## Bi4O7 (No. 2), +1% biaxial strain in the (001) plane
hybrid DFT (HSE06) results
calculated direct gap Eg,dir: 2.384 eV
experimental value: unstrained Bi4O7 (P-1): band gap = 1.89 eV (optical gap quoted from earlier work)

## MgRh2NiC (P4/mmm), -1.6% biaxial strain in the (110) plane
DFT (r2SCAN) results
mean density of states in a window of roughly ±0.2 eV centred on EF: 0.234 states/eV per atom
energy difference ΔE with respect to the unstrained lattice: 7.147 meV per atom
half-trace of the in-plane stress tensor (compression negative): -5.922 GPa

## V3Mo5 (No. 123)
hybrid DFT (HSE06) results
ΔEf: -0.15 eV atom⁻¹

## Sc4Ga7Si (No. 8)
PET-OMAD-S (machine-learned potential) results
GH: 26.19 GPa
Hill Young's modulus EH: 70.53 GPa
frequency of the highest optical mode at Γ in the computed cell: 266.0 cm⁻¹
mixing energy relative to ScSi2 and ScGa2 in the Cmcm structure: 24.58 meV per atom
ν_VRH: 0.346
longitudinal acoustic velocity (polycrystalline average): 4.510 km/s

## InGa2AlSb4 (No. 111)
r2SCAN+rVV10 results
average volume per atom: 30.2 A^3/atom

## In2Ga2Se3S (No. 6)
r2SCAN+SOC results
ΔEf: -0.56 eV atom⁻¹

## AlInF4 (No. 15)
DFT (r2SCAN) results
calculated VBM–CBM gap: 2.79 eV

## GeSiC (No. 44), -3% uniaxial strain along [100]
HSE12 results
energy difference ΔE with respect to the unstrained lattice: 12.55 meV per atom
uniaxial normal stress (compression negative): -9.232 GPa

## LiNi2Sb (No. 225)
OFR2 results
ΔEf: -0.28 eV atom⁻¹

## Ba2TcH7 (No. 8)
optB88-vdW results
calculated direct gap Eg,dir: 1.715 eV

## Sc2GaN3 (No. 164), +1% biaxial strain in the (0001) plane, other dimensions held
CHGNet 0.3.0 (machine-learned potential) results
energy difference ΔE with respect to the unstrained lattice: 2.766 meV per atom
half-trace of the in-plane stress tensor (compression negative): 3.993 GPa

## Pb2MnTeO6 (No. 225)
hybrid DFT (HSE06) results
remark: not the ground state
magnetic moment per atom: 0.50 Bohr magnetons per atom

## CdInAlTe4 (No. 82)
SCAN results
remark: doubtful: it includes the strain energy of another functional's geometry
ΔEf: -0.48 eV atom⁻¹

## NbSn2PtS8 (No. 10)
optPBE-vdW results
mean density of states in a window of roughly ±0.4 eV centred on EF: 0.297 states/eV per atom

## LuNiSiN (No. 129)
DFT (PBEsol) results
remark: without LO-TO splitting
highest optical phonon frequency at Γ: 848 cm⁻¹

## NaLuS2 (R-3m), +1.5% biaxial strain in the (0001) plane
DFT (PBEsol) results
remark: without LO-TO splitting
highest optical phonon frequency at Γ: 275 cm⁻¹

## Sr2PdCuN (No. 123)
PET-MAD-S 1.6 (machine-learned potential) results
remark: without LO-TO splitting
highest optical phonon frequency at Γ: 662 cm⁻¹

## Cd3N2 (No. 164)
hybrid DFT (HSE06) results
average volume per atom: 15.1 A^3/atom

## Mn4C5 (No. 87)
DFT (PBEsol) results
remark: without LO-TO splitting
highest optical phonon frequency at Γ: 690 cm⁻¹

## Al2NP (No. 160), -4.5% biaxial strain in the (0001) plane
DFT (r2SCAN) results
min. optical phonon freq. at Γ (imag. as negative): 157.3 cm⁻¹

## Ta2NbN3 (Cm)
r2SCAN+SOC results
mean density of states in a window of roughly ±0.2 eV centred on EF: 0.030 states/eV per atom

## AlB2P3 (No. 156)
DFT (r2SCAN) results
a-axis length: 3.409 Å
cell parameter along the c axis: 8.614 Å
ρ_calc: 2.711 g/cm3
average nearest-neighbor distance: 2.029 Å
min. P–1NN distance: 1.966 Å
longest P–neighbour distance in the first coordination sphere: 2.066 Å

## WPt2Se4Te2 (No. 12)
DFT (PBEsol) results
mean density of states in a window of roughly ±0.2 eV centred on EF: 0.811 states/eV per atom

## Bi4Se2S (No. 166), at 1.5 GPa
HSE06+D3(BJ) results
mean density of states in a window of roughly ±0.2 eV centred on EF: 0.059 states/eV per atom

## Ta4NiAl (No. 97), on the lattice of Zr4NiAl
DFT (PBEsol) results
ρλ figure of merit for c-axis transport: 12.54 10⁻¹⁶ Ω m²

## BaLaZn2Si2 (P-3m1)
HSE03 results
mean density of states in a window of roughly ±0.2 eV centred on EF: 0.508 states/eV per atom

## L11 PtPd
DFT (PBEsol) results
bulk modulus B: 250 GPa

## Y3Ru2In (No. 123), +2% biaxial strain in the (110) plane, other dimensions held
BEEF-vdW results
mean density of states in a window of roughly ±0.2 eV centred on EF: 0.571 states/eV per atom
energy difference ΔE with respect to the unstrained lattice: 8.823 meV per atom
half-trace of the in-plane stress tensor (compression negative): 3.147 GPa

## AuAgIn4 (P4/mmm)
DFT (PBEsol) results
remark: without LO-TO splitting
highest optical phonon frequency at Γ: 151 cm⁻¹

## CdZnSi2Sb4 (No. 82)
SCAN+rVV10 results
average volume per atom: 28.3 A^3/atom

## Mn6InGaC2 (No. 225), -1% uniaxial strain along [001]
AM05 results
calculated VBM–CBM gap: 0.00 eV

## Ca2Ag2SeTeF2 (No. 99)
PBE0 results
average volume per atom: 19.8 A^3/atom